SNF (P-421c) by r2SCAN+D3(BJ) => median optical transition energy 8.836 eV
K₂ScH₅ (#123) by DFT (PBEsol) => direction-averaged hole mass m_h (harmonic mean) 2.572 mₑ, shear modulus (VRH average) 9.25 GPa, E_VRH 23.15 GPa, c11 29.88 GPa, c12 2.37 GPa
infinite-layer LaNiO₂, +2.4% strain applied along the [001] axis by hybrid DFT (HSE06) => mean density of states in a window of roughly ±0.2 eV centred on E_F 0.069 states/eV per atom, near-E_F spin polarization 71.83 %, largest atomic spin magnetic moment 1.020 μB, strain energy E_s 5.641 meV/atom, uniaxial stress (+ tensile, − compressive) 5.550 GPa
C₃H₅NS₂ (#2) by MACE-MPA-0+D3(BJ) (machine-learned potential) => ΔE_f -0.22 eV per atom
Na₃Ag₃Zn₂NiO₆ (#157) by vdW-DF2 => net magnetization 0.19 μ_B/atom
SrAuAs (#187) by DFT (r2SCAN) => mean atomic volume 24.9 Å³/atom
Cu4Ag3In3Sn2 (R3m) by DFT (r2SCAN) => mean atomic volume 19.7 Å³/atom
C₈H₆N₂O₂Te₄ (#2), under an applied pressure of 2 GPa by r2SCAN+D3(BJ) => mean density of states in a window of roughly ±0.4 eV centred on E_F 0.062 states/eV per atom
Ga₅PAs₃Sb (#44) by DFT (r2SCAN) => ΔE_f -0.39 eV per atom
PbZn₄Te₅ (#166) by DFT (LDA) (remark: doubtful: it includes the strain energy of another functional's geometry) => ΔE_f -0.13 eV per atom
N-niobium(V) oxide (#12), under biaxial strain of -3.6% in the (001) plane, other dimensions fixed by hybrid DFT (HSE06) => calculated E_g 3.44 eV; vs lab value: unstrained Nb2O5 (phase not stated): band gap = 3.49 eV
Ti₂Co₂Ag (#127) by r2SCAN+rVV10 => mean atomic volume 13.6 Å³/atom
AuCu3 (I4/mmm), +4.5% uniaxial strain along [001] by PET-OMat-S (machine-learned potential) => mean atomic volume 13.5 Å³/atom; vs lab value: unstrained AuCu3 (Pm-3m): volume = 13.08 Å³/atom (diffraction)
Sc2Fe2CoAl (C2/m), +2% biaxial strain in the (100) plane, other dimensions held by PBEsol+DMFT => largest paramagnetic-state d-shell local moment at long times 1.255 μB, maximum instantaneous local moment of a d shell 2.093 μB, ratio of the quasiparticle effective mass to the band mass 2.564
RuPd₅ (#12) by DFT (PBEsol) => mean density of states in a window of roughly ±0.2 eV centred on E_F 1.607 states/eV per atom
SiGeS4 (I-4), -1% biaxial strain in the (100) plane by DFT (r2SCAN) => mean atomic volume 22.8 Å³/atom
Ca2SnBiO6 (R3) by mTASK => mean density of states in a window of roughly ±0.2 eV centred on E_F 0.228 states/eV per atom
Hg₄Zn₃Se₂Te₅ (#160) by DFT (r2SCAN) => a 4.423 Å, c lattice constant 76.29 Å, ρ_calc 6.915 g/cm^3, nearest-neighbor distance averaged over all atoms 2.659 Å, shortest Hg–neighbor distance in the first coordination shell 2.650 Å, d_max from Hg to its first coordination shell 2.832 Å
α-diniobium carbide (#62) by DFT (r2SCAN) => mean atomic volume 14.1 Å³/atom
Pd₄AuIn (#12) by DFT (PBEsol) => ΔE_f -0.32 eV per atom
Ag₉Zn (#47) by DFT (r2SCAN) (remark: doubtful: the k-mesh, or the interpolation on it, may be too coarse) => mean density of states in a window of roughly ±0.2 eV centred on E_F 0.268 states/eV per atom
SrScAgTe₃ (#63) by MACE-MPA-0+D3(BJ) (machine-learned potential) => min. optical phonon freq. at Γ (imag. as negative) 39.97 cm^-1
BeCd2SSe2 (Imm2) by PET-OMAD-S (machine-learned potential) (remark: without LO-TO splitting) => highest-frequency Γ mode without LO–TO splitting 488 cm^-1
Y6As2P3Te (C2/m) by optB88-vdW => mean density of states in a window of roughly ±0.4 eV centred on E_F 0.206 states/eV per atom
La6InSe8 (Fm-3m) by DFT (r2SCAN) => min. optical phonon freq. at Γ (imag. as negative) 52.31 cm^-1
NpH3 (P-3m1), +2.4% biaxial strain in the (0001) plane by hybrid DFT (HSE06) => net magnetization 0.00 μ_B/atom
La2PdPtAl2N2 (P21/m) by PET-OMat-S (machine-learned potential) => mean atomic volume 17.7 Å³/atom
Hf4CoNi3Ge4 (I-42m), -2% biaxial strain in the (001) plane by DFT (r2SCAN) => lattice strain Δd/d_0 of the (001) planes 1.510 %
Mg₈TiSi₃Se₁₆ (#6) by DFT (PBEsol) => ΔE_f -0.96 eV per atom
CaAgZnSi2 (F222), F222 order by r2SCAN+SOC => calculated E_g 0.00 eV
D022 NbPd₃ (#139), under an applied pressure of 4 GPa by AM05 => mean atomic volume 14.6 Å³/atom; vs lab value: NbPd3 (I4/mmm) at ambient pressure: volume = 15.01 Å³/atom (diffraction)
Zn₂Hg₂SSe₃ (#156) by hybrid DFT (HSE06) => ΔE_f -0.55 eV per atom